DFT (LDA) predicts that CrO6Rb3Sc2 (C2/m, monoclinic) (compare: mixture) has a volume in the local-density approximation of 13.24 Å³/atom, a LDA-calculated formation enthalpy ΔH_f at 0 K of -2.636 eV per atom and a highest LDA on-site magnetic moment of 2.34 μ_B.

DFT (LDA) gives NaO6VW (P3, trigonal) (compare: mixture) a volume in the local-density approximation of 11.78 Å³/atom and a LDA-calculated formation enthalpy ΔH_f at 0 K of -2.472 eV per atom.

DFT (LDA) predicts that LaN2Pr (P3m1, trigonal) (compare: mixture) (remark: 4f levels left out) has a volume in the local-density approximation of 20.31 Å³/atom and a LDA-calculated formation enthalpy ΔH_f at 0 K of -1.453 eV per atom.

DFT (LDA) predicts that AcAgCu2O7Ra2 (Pmmm, orthorhombic) (compare: unasked) has a volume in the local-density approximation of 14.31 Å³/atom, a LDA-calculated formation enthalpy ΔH_f at 0 K of -1.939 eV per atom and a highest LDA on-site magnetic moment of 0.00 μ_B.

DFT (LDA) gives Cs2Si2S5 (I-42m) (compare: structure) a volume in the local-density approximation of 28.45 Å³/atom and a LDA-calculated formation enthalpy ΔH_f at 0 K of -1.052 eV per atom.

DFT (LDA) gives WGe2 (tungsten digermanide) (I4/mmm, tetragonal) (compare: elements) a volume in the local-density approximation of 14.61 Å³/atom and a LDA-calculated formation enthalpy ΔH_f at 0 K of -0.030 eV per atom.

DFT (LDA) predicts that B3MoP5 (P3m1, trigonal) (compare: mixture) has a volume in the local-density approximation of 12.72 Å³/atom and a LDA-calculated formation enthalpy ΔH_f at 0 K of -0.468 eV per atom.

DFT (LDA) predicts that c-zirconium(IV) nitride (compare: structure) has a volume in the local-density approximation of 10.54 Å³/atom and a LDA-calculated formation enthalpy ΔH_f at 0 K of -1.906 eV per atom. Measurements on it find a volume of 10.94 Å³/atom (diffraction).

DFT (LDA) gives LiN6Na2O2Sc (C2/m, monoclinic) (compare: mixture) a volume in the local-density approximation of 10.79 Å³/atom and a LDA-calculated formation enthalpy ΔH_f at 0 K of -1.286 eV per atom.

DFT (LDA) predicts that YAcPdSe2S (Cmcm) (compare: mixture) has a volume in the local-density approximation of 22.11 Å³/atom and a LDA-calculated formation enthalpy ΔH_f at 0 K of -1.809 eV per atom.

DFT (LDA) gives molybdite (molybdenum trioxide) (compare: structure) a volume in the local-density approximation of 11.98 Å³/atom and a LDA-calculated formation enthalpy ΔH_f at 0 K of -2.182 eV per atom. Experimentally, it has a volume of 12.68 Å³/atom (293 K, diffraction) and a formation enthalpy of -1.931 eV/atom (molybdite, 298 K).

DFT (LDA) gives B2CV2 (R-3m, rhombohedral) (compare: mixture) a volume in the local-density approximation of 7.95 Å³/atom and a LDA-calculated formation enthalpy ΔH_f at 0 K of -0.664 eV per atom.

DFT (LDA) gives Br3KNi (P6_3/mmc, hexagonal) (compare: mixture) a volume in the local-density approximation of 24.43 Å³/atom, a LDA-calculated formation enthalpy ΔH_f at 0 K of -0.872 eV per atom and a highest LDA on-site magnetic moment of 1.18 μ_B.

DFT (LDA) gives Ni5Sb3Sr (Cmcm, orthorhombic) (compare: mixture) a volume in the local-density approximation of 16.88 Å³/atom and a LDA-calculated formation enthalpy ΔH_f at 0 K of -0.399 eV per atom.

DFT (LDA) gives Ac3Te6Y (R-3c, rhombohedral) (compare: mixture) a volume in the local-density approximation of 33.57 Å³/atom and a LDA-calculated formation enthalpy ΔH_f at 0 K of -1.539 eV per atom.

DFT (LDA) predicts that CsSrBr3 (cesium strontium bromide) (Pnma, orthorhombic) (compare: mixture) has a volume in the local-density approximation of 36.96 Å³/atom and a LDA-calculated formation enthalpy ΔH_f at 0 K of -2.033 eV per atom.

DFT (LDA) predicts that CuGdK2Mo2O10 (P-1, triclinic) (compare: mixture) has a volume in the local-density approximation of 14.14 Å³/atom, a LDA-calculated formation enthalpy ΔH_f at 0 K of -2.325 eV per atom and a highest LDA on-site magnetic moment of 6.78 μ_B.

DFT (LDA) predicts that CrAsO4 (chromium arsenate) (I4_1md, tetragonal) (compare: structure) has a volume in the local-density approximation of 9.27 Å³/atom, a LDA-calculated formation enthalpy ΔH_f at 0 K of -1.807 eV per atom and a highest LDA on-site magnetic moment of 2.00 μ_B. As measured, CrAsO4 (phase not stated) has a formation enthalpy of -1062.1 kJ/mol (298.15 K).

DFT (LDA) predicts that Ca3WO6 (P21/c) (compare: structure) has a volume in the local-density approximation of 12.25 Å³/atom and a LDA-calculated formation enthalpy ΔH_f at 0 K of -3.180 eV per atom. In the lab, Ca3WO6 (P21/c) shows a volume of 12.91 Å³/atom (diffraction) and a formation enthalpy of -2930 kJ/mol (298 K, thermochemical tables).

DFT (LDA) predicts that HfO9Rb2Zr3 (R3m, rhombohedral) (compare: mixture) has a volume in the local-density approximation of 14.88 Å³/atom and a LDA-calculated formation enthalpy ΔH_f at 0 K of -3.359 eV per atom.

DFT (LDA) gives CaPb3Se4 (Pm-3m, cubic) (compare: mixture) a volume in the local-density approximation of 26.90 Å³/atom and a LDA-calculated formation enthalpy ΔH_f at 0 K of -0.908 eV per atom.

DFT (LDA) gives NiAs-type palladium antimonide (compare: mixture) a volume in the local-density approximation of 19.69 Å³/atom and a LDA-calculated formation enthalpy ΔH_f at 0 K of -0.464 eV per atom. Experiment gives it a volume of 20.10 Å³/atom (diffraction).

DFT (LDA) gives AuSnTb (P6_3mc, hexagonal) (compare: structure) (remark: 4f levels left out) a volume in the local-density approximation of 22.20 Å³/atom and a LDA-calculated formation enthalpy ΔH_f at 0 K of -0.911 eV per atom.

DFT (LDA) predicts that Rb2WSe4 (rubidium tetraselenotungstate) (Pnma, orthorhombic) (compare: mixture) has a volume in the local-density approximation of 30.29 Å³/atom and a LDA-calculated formation enthalpy ΔH_f at 0 K of -0.788 eV per atom.